Simulation summary

rock-salt manganese mononitride (No. 225); DFT-r2SCAN; pressure coefficient dω/dp of the highest optical phonon 4.5 cm-1/GPa; mode gamma of the highest-energy phonon 2.10; lowest Grüneisen parameter among modes from 50 cm-1 upward 2.1; volumetric elastic modulus 201 GPa; vs measured: MnN (I4/mmm): bulk modulus 173 GPa (powder, X-ray diffraction in a diamond anvil cell)
ReGaSi (P4/nmm); DFT-r2SCAN; pressure coefficient dω/dp of the highest optical phonon 2.4 cm-1/GPa; mode gamma of the highest-energy phonon 1.18; lowest Grüneisen parameter among modes from 50 cm-1 upward 1.07; volumetric elastic modulus 221 GPa